DFT results

9R Li [R-3m] was studied in r2SCAN meta-GGA, where its theoretical band gap equals 0.0 eV. When it is measured, the band gap is 0 eV (a metal, no gap).
Within r2SCAN+rVV10, monoclinic Cr<sub>2</sub>N<sub>5</sub>Zr<sub>3</sub> [C2/m] is found to have a density of states within about 0.4 eV of the Fermi level of 0.347 states/eV per atom, a spin polarisation near the Fermi level of 9.96 % and a largest spin moment on one atom of 2.469 μB.
the tetragonal HfN<sub>5</sub>Ti<sub>2</sub>Zr<sub>2</sub> (110) surface [I4mm] (6.6 Å thick layer) was studied in r2SCAN meta-GGA, where its density of states within about 0.2 eV of the Fermi level equals 0.384 states/eV per atom.
Within r2SCAN meta-GGA, the (110) surface of RhInBi [F-43m] (6.8 Å film) is found to have a density of states within about 0.2 eV of the Fermi level of 0.640 states/eV per atom.
Within HSE06 hybrid DFT, a v<sub>Sb</sub> (q = 0) center (next to 2 Ga and 2 In) in triclinic AlGa<sub>3</sub>InSb<sub>5</sub> [P1] (cell size N<sub>atoms</sub> = 30) is found to have a theoretical widest gap near the Fermi level of 0.308 eV and a theoretical gap between filled and empty levels of 0.000 eV.
Within r2SCAN+rVV10, the orthorhombic NiO<sub>3</sub>Y (100) surface [Pnma] (5.5 Å thick layer) is found to have a net magnetic moment of 0.2 μB/atom.
Within r2SCAN meta-GGA, the monoclinic Cu<sub>2</sub>Ge<sub>3</sub>O<sub>8</sub> (100) surface [C2/m] (9.6 Å thick layer) (remark: not the ground state) is found to have a largest spin moment on one atom of 0.705 μB.
Within SCAN+rVV10, the orthorhombic KO (110) surface [Cmce] (7.2 Å thick layer) is found to have an ionization energy of 2.4 eV.
Within HSE06 hybrid DFT, the tetragonal GeSY (100) surface [I4/mmm] (7.5 Å thick layer) is found to have a theoretical band gap of 0.0 eV.
Within r2SCAN meta-GGA, CsK2I3 [P-3m1] is found to have a volume of 49 Å³/atom.
A P<sub>B</sub> center in AlB2-type B<sub>2</sub>Cr (dopant: P, 12.5%) was studied in r2SCAN meta-GGA, where its density of states within about 0.4 eV of the Fermi level equals 0.340 states/eV per atom, its spin polarisation near the Fermi level equals 42.93 %, its net spin moment of the cell equals 9.605 μB and its largest spin moment on one atom equals 2.427 μB.
Within GGA-PBEsol, Cu substituting for Ni in NiP2 [Pnnm] (1 in 8) is found to have a density of states within about 0.4 eV of the Fermi level of 0.294 states/eV per atom.
Within GGA-PBEsol, an As<sub>W</sub> center in D019 Co<sub>3</sub>W [P6<sub>3</sub>/mmc] (1 in every 6 substituted) is found to have a density of states within about 0.4 eV of the Fermi level of 0.933 states/eV per atom, a spin polarisation near the Fermi level of -2.14 %, a net spin moment of the cell of 3.241 μB and a largest spin moment on one atom of 0.219 μB.
Within OFR2, cubic MoNbTaW [F-43m] is found to have a density of states within about 0.4 eV of the Fermi level of 0.758 states/eV per atom.
Mg3ZnGa2P2N8 [P1] was studied in r2SCAN meta-GGA, where its hole mass (harmonic mean over directions) equals 1.336 m_e, its shear modulus (Hill average) equals 95.49 GPa, its Young's modulus (Hill average) equals 242.9 GPa, its energy of mixing from Mg2GaPN4 and Zn2GaPN4 in the Pmn21 structure equals -1.930 meV/atom, its Poisson's ratio (Hill average) equals 0.272 and its longitudinal speed of sound in a polycrystal equals 8.409 km/s.
A N<sub>C</sub> center (site 4 of 8) in trigonal C<sub>8</sub>Si<sub>7</sub>Ti [P3m1] (dopant: N, 4.17%) was studied in B3PW91 (remark: doubtful: a hybrid seldom loses a moment, so this one has probably kept a false state from its start), where its theoretical widest gap near the Fermi level equals 1.506 eV, its theoretical gap between filled and empty levels equals 0.000 eV, its net spin moment of the cell equals 0.111 μB and its largest spin moment on one atom equals 0.050 μB.
Within GGA-PBEsol, a (110) film of Ti4AlSb (about 10 Å thick (on the ordered crystal's own axes), with Ta for the outermost Ti) is found to have a mean distance to the nearest neighbour of 2.710 Å, a height between the outermost atoms of 8.697 Å and a distance from a replaced site to the nearest atom of the rest of the film of 2.615 Å.
Within PET-MAD-S 1.6 (machine-learned potential), triclinic AsH<sub>4</sub>K<sub>4</sub>P<sub>3</sub> [P1] is found to have a transverse speed of sound in a polycrystal of 1.686 km/s and an elastic Debye temperature of 189.3 K.
the hexagonal Sn<sub>2</sub>Ta (0001) surface [P6<sub>4</sub>22] (9.8 Å thick layer) was studied in HSEsol+SOC, where its density of states within about 0.2 eV of the Fermi level equals 0.598 states/eV per atom.
FeCo4Ni7 [P-1] was studied in SevenNet-0 (machine-learned potential), where its shear modulus (Hill average) equals 66.80 GPa, its Young's modulus (Hill average) equals 180.3 GPa, its Poisson's ratio (Hill average) equals 0.349, its longitudinal speed of sound in a polycrystal equals 5.708 km/s, its transverse speed of sound in a polycrystal equals 2.747 km/s and its elastic Debye temperature equals 413.6 K.
Titanium-site nickel (Ni_Ti) in TiBr₂I [Cmcm, no. 63] (1 in 8) was studied in r2SCAN+rVV10 (remark: doubtful: the cells may be in different spin or electronic states, so their differences needn't come from the stated change), where its density of states within about 0.4 eV of the Fermi level equals 0.284 states/eV per atom, its spin polarisation near the Fermi level equals 15.68 %, its net spin moment of the cell equals 2.058 μB and its largest spin moment on one atom equals 1.464 μB.
Within TM, Ta substituting for Nb (8-fold site) in Ti2Nb5Mo [I4/mmm] (20% Ta) is found to have a density of states within about 0.4 eV of the Fermi level of 1.479 states/eV per atom.
MgHfZrZn [P4mm] was studied in BLYP (remark: doubtful: it includes the strain energy of another functional's geometry), where its formation energy equals -0.1 eV/atom.
the hexagonal GeNSc<sub>2</sub> (10-10) surface [P6<sub>3</sub>/mmc] (13.9 Å thick layer) was studied in HSE06 hybrid DFT, where its density of states within about 0.2 eV of the Fermi level equals 0.280 states/eV per atom.